First-principles data

At the SevenNet-0 (machine-learned potential) level, Fe6 Ni1 Pt5 [Immm, No. 71] shows a volume of 13.5 Å³ per atom. According to HSE, stannite-type CuMn2InSe4 [I-42m] (-0.5% uniaxial strain along [110]) has a volume of 25.3 Å³ per atom. According to r²SCAN, Ga1 In1 O6 W1 [P-31c, No. 163] (-1% uniaxial deformation along [0001]) has a volume of 11.4 Å³ per atom. Experiment gives MoB2 (P6/mmm) a volume of 8.27 Å³/atom (diffraction). At the r²SCAN level, α-MoB2 [P6/mmm, No. 191] shows a volume of 8.7 Å³ per atom. According to r²SCAN, Cu4 Nb1 Pt1 [F-43m, No. 216] ((001) plane strained biaxially by +1.2%) has a volume of 13.0 Å³ per atom. Experiment gives C3H20N4O10 (Fmm2) a volume of 8.10 Å³/atom (diffraction). At the rVV10 level, C3H20N4O10 [Fmm2] shows a volume of 8.0 Å³ per atom. In experiments on Li1 O3 Sb1 (Pnna), the volume is 10.78 Å³/atom (diffraction). According to HSE, Li1 O3 Sb1 [R-3c, No. 167] has a volume of 10.3 Å³ per atom. At the PET-OMat-S (machine-learned potential) level, Ag1 Co4 Ru5 [P4/mmm, No. 123] shows a volume of 12.9 Å³ per atom. At the DFT-LDA level, As2 Pt1 Rb4 [R-3m, No. 166] (at a pressure of 4.5 GPa) shows a volume of 30.8 Å³ per atom. According to GGA-PBEsol, Cu1 Mn2 Ni2 Pd1 [I4/mmm, No. 139] (ordering with I4/mmm symmetry, 56% of pairs unlike) has a volume of 12.3 Å³ per atom. According to r²SCAN, KU2Te6 [Immm] has a volume of 35.0 Å³ per atom. At the r2SCAN+D3(BJ) level, Sc3TeS2 [P-3m1] (-0.75% biaxial strain in the (0001) plane) shows a volume of 22.1 Å³ per atom. At the GGA-PBEsol level, Bi3 Li4 Sb1 Sr4 [I4mm, No. 107] (+1.5% uniaxial deformation along [100]) shows a volume of 28.3 Å³ per atom. At the r2SCAN+rVV10 level, Cl4 Si1 [I-43m, No. 217] shows a volume of 31.5 Å³ per atom. Measurements on unstrained MnO2 (P42/mnm) find a volume of 9.26 Å³/atom (diffraction). According to HSE, β-MnO2 ((001) plane strained biaxially by +0.75%) has a volume of 9.2 Å³ per atom. According to EAM (force field), Co3 Ni2 Pd1 Pt2 [Pmmm, No. 47] has a volume of 12.3 Å³ per atom. According to HISS, Cd1 Cu3 Mg2 Y3 [Amm2, No. 38] has a volume of 21.6 Å³ per atom. In experiments on unstrained C4H4O2 (P21), the volume is 10.67 Å³/atom (226 K, diffraction). According to HSE06+D3, C4H4O2 [P21] (+2% biaxial strain in the (001) plane) has a volume of 10.4 Å³ per atom. Experiment gives S (Fddd) at ambient pressure a volume of 25.52 Å³/atom (diffraction). At the optB88-vdW level, S [I4/mmm, No. 139] (at a pressure of 2 GPa) shows a volume of 21.1 Å³ per atom. According to MACE-MPA-0 (machine-learned potential), Ag1 Ni8 [I4/mmm, No. 139] has a volume of 11.7 Å³ per atom. When PdSe (P42/mbc) is measured, the volume is 19.50 Å³/atom (153 K, diffraction). According to GGA-PBEsol, PdSe [P63/mmc] has a volume of 17.9 Å³ per atom. At the r²SCAN level, C1 Ga1 Ti3 [Pm-3m, No. 221] ((001) plane strained biaxially by +1.5%) shows a volume of 14.6 Å³ per atom. According to SevenNet-l3i5 (machine-learned potential), As4 Bi5 Te1 [Immm, No. 71] (at a pressure of 3 GPa) has a volume of 27.4 Å³ per atom. According to optB88-vdW, Cd3 Cl3 Sb1 [Pm-3m, No. 221] has a volume of 26.8 Å³ per atom.